First-principles data

We ran LDA on the (001) surface plane of C54 TiSi$_{2}$ in Fddd (8.6 Å film) and found that its E$_{vac}$ − E$_{F}$ is 3.93 eV. In the lab, TiSi2 (Fddd) shows a work function of 3.95 eV.
When an In-on-Ag substitution in Ti$_{2}$Ag in I4/mmm (1 in 9) is calculated with PBEsol, the substitution energy E$_{sub}$ is -0.26 eV.
When Ca$_{10}$ZnCdO$_{12}$ in C2/m is calculated with mBJ, the conduction-band effective mass is 0.63 m_e.
When AuGa in Pnma is calculated with PBE, the volume per atom is 18.5 Å³ per atom. Measurements on it find a volume of 17.14 Å³/atom (diffraction).
When PtNiSi$_{2}$ in Pm is calculated with PBEsol, the volume per atom is 13.4 Å³ per atom.
When a neutral vacancy on the Y sublattice in YSe in I4/mmm (under -2% of biaxial strain in the (001) plane, 32-atom cell, Y-rich) is calculated with PBEsol, the defect formation enthalpy ΔH$_{f}$ is 0.80 eV.
We ran rev-vdW-DF2 on a 2D slab of 2H-MoTe$_{2}$ (4 layers) and found that its calculated energy band gap is 0.83 eV. Experiment gives MoTe2 (P63/mmc) an optical gap of 1.15 eV (film, 2 layers, 2 K, photoluminescence).
We ran PBEsol on a neutral vacancy on the Ti sublattice in Hf$_{2}$Ti$_{2}$C$_{3}$N in R$\bar{3}$m (32-atom cell) (remark: doubtful) and found that its electronic DOS in a window of about ±0.4 eV centered on the Fermi energy is 0.267 states/eV per atom.